AgFe(SeO3)2 (Pna21): calculated and measured properties

Volume. Calculations give 14.13 Å³/atom with r²SCAN+U. In the lab it is 13.95 Å³/atom (diffraction).